compound & space group & system & functional & remark & result & experiment \\
\hline
Ni$_2$Na$_2$CsF$_7$ & I4/mmm & - & PBE+U & - & net spin moment 0.00 μ_B/atom & - \\
ordered KSn$_{0.5}$Ge$_{0.5}$Br$_3$ & Pm & on the lattice of K2SnGeCl6 & r2SCAN meta-GGA & - & average nearest-neighbor distance 2.701 Å; mean first-shell distance ⟨R⟩ for the Br site 2.566 Å & - \\
ordered Hf$_{0.75}$Zr$_{0.25}$O$_2$ & I-42m & - & DFT (PBEsol) & - & average volume per atom 10.9 Å3/atom & - \\
NiPt$_2$RuSi$_2$ & R-3m & - & DFT (PBE) & doubtful: it includes the strain energy of another functional's geometry & formation enthalpy -0.06 eV/atom & - \\
roquesite (InCuS$_2$) & - & - & PBE+D3(BJ) & - & average volume per atom 21.2 Å3/atom & volume 21.04 Å³/atom (diffraction) \\
CoMgO$_2$ & R-3m & - & PET-OMat-S (machine-learned potential) & - & single-crystal elastic constant C44 95.54 GPa & - \\
TiSnPb$_2$O$_6$ & Pmm2 & - & MACE-MPA-0 (machine-learned potential) & without LO-TO splitting & top zone-centre optical mode 681 1/cm & - \\
VMnAs$_2$ & P-3m1 & - & PET-OMat-S (machine-learned potential) & - & bulk modulus B$_0$ 103 GPa & - \\
ordered Mg$_{0.4}$Zn$_{0.6}$O & I-4m2 & -1.5% uniaxial strain along [001] & rigid-ion Morse (force field) & - & strain energy E$_s$ 0.303 meV per atom; uniaxial tensile stress (negative in compression) -0.519 GPa & - \\
C15 Pd$_2$Ca & Fd-3m & - & DFT (PBE) & - & electronic DOS in a window of about ±0.2 eV centered on the Fermi energy 0.583 states/eV per atom & - \\
AgHf$_2$ & I4/mmm & +1.5% biaxial strain in the (001) plane & AM05 & - & lowest optical-branch frequency at the BZ center (negative for an imaginary mode) 114.4 1/cm & - \\
Sr$_3$SiSe & P3m1 & - & DFT (PBE) & - & average volume per atom 35.5 Å3/atom & - \\
PbZnSe2 & P3m1 & - & HSE06@PBE & - & calculated energy band gap 0.98 eV & - \\
MnSi$_2$ & Fm-3m & - & DFT-LDA & - & net spin moment 0.00 μ_B/atom & - \\
ilmenite-type SnMnO$_3$ & - & +2.25% shear strain between [11-20] and [0001] & WC & not the ground state & net spin moment 1.00 μ_B/atom & - \\
CuSrLaTeO6 & F-43m & - & DFT (PBE) & doubtful & electronic DOS in a window of about ±0.2 eV centered on the Fermi energy 0.120 states/eV per atom & - \\
ZnCd$_5$S$_2$Se$_4$ & P3m1 & - & r²SCAN+D3(BJ) & - & electron effective mass 0.12 m_0 & - \\
VPbS2 & P63/mmc & - & DFT (PBEsol) & - & average volume per atom 19.5 Å3/atom & - \\
ordered CuIn$_{0.5}$Al$_{0.5}$O$_2$ & P-3m1 & +2% biaxial strain in the (10-10) plane & DFT (PBEsol) & - & lattice parameter c 11.74 Å; crystal density 5.768 g/cm3; average nearest-neighbor distance 1.910 Å; shortest Al nearest-neighbour distance 1.958 Å; first-shell Al bond distance (max.) 2.023 Å; strain perpendicular to the (10-10) plane -1.842 % & - \\
FeMn$_2$Te$_3$ & R-3c & at 2 GPa & DFT (PBEsol) & - & unit-cell edge length a 6.982 Å; lattice parameter c 15.24 Å; crystal density 8.491 g/cm3; average nearest-neighbor distance 2.588 Å; shortest Te nearest-neighbour distance 2.641 Å; first-shell Te bond distance (max.) 2.669 Å & - \\
ordered W$_{0.75}$Mo$_{0.25}$O$_3$ & I4mm & - & DFT-LDA & - & lowest optical-branch frequency at the BZ center (negative for an imaginary mode) -186.5 1/cm & - \\
calcite-type ScBO3 & R-3c & on the lattice of InBO3 & DFT (PBEsol) & without LO-TO splitting & top zone-centre optical mode 1172 1/cm & - \\
ordered PbSe$_{0.5}$Te$_{0.5}$ & Pmc2$_1$ & +1.5% biaxial strain in the (100) plane & GFN1-xTB (tight binding) & - & average volume per atom 29.7 Å3/atom & - \\
Ga2AlP3 & P3m1 & +2.4% biaxial strain in the (0001) plane & PBE0@PBE & - & calculated minimum direct band gap 2.679 eV & - \\
TiTaIr4 & F-43m & - & MACE-MPA-0 (machine-learned potential) & without LO-TO splitting & top zone-centre optical mode 293 1/cm & - \\
Sn$_2$VS$_3$Se$_3$ & P3m1 & -1.2% uniaxial strain along [1-100] & PBE+D3(BJ) & - & average volume per atom 21.9 Å3/atom & - \\
BiRbTl$_2$I$_6$ & Fm-3m & on the lattice of Cs2RbBiI6 & SevenNet-0 (machine-learned potential) & without LO-TO splitting & top zone-centre optical mode 129 1/cm & - \\
CdO & P4/nmm & - & DFT-LDA & - & average volume per atom 12.4 Å3/atom & CdO (Fm-3m): volume 12.95 Å³/atom (diffraction) \\
In2AlP2Sb & Imm2 & +2% uniaxial strain along [001], other dimensions held & r2SCAN meta-GGA & - & electron effective mass 0.08 m_0 & - \\
SnPb$_3$S$_2$Te$_2$ & P4/mmm & - & HSE06 hybrid DFT & - & calculated minimum direct band gap 0.183 eV & - \\
alpha-AlCuCl$_4$ & - & - & DFT (PBEsol) & - & unit-cell edge length a 5.401 Å; lattice parameter c 9.876 Å; crystal density 2.679 g/cm3; average nearest-neighbor distance 2.181 Å; shortest Cl nearest-neighbour distance 2.158 Å; first-shell Cl bond distance (max.) 2.297 Å & a = 5.441, c = 10.113 Å (single crystal, single-crystal X-ray diffraction) \\
PbSeO$_3$ & - & sheet, +1.5% biaxial strain in its plane & DFT (PBEsol) & - & electron affinity 2.34 eV & - \\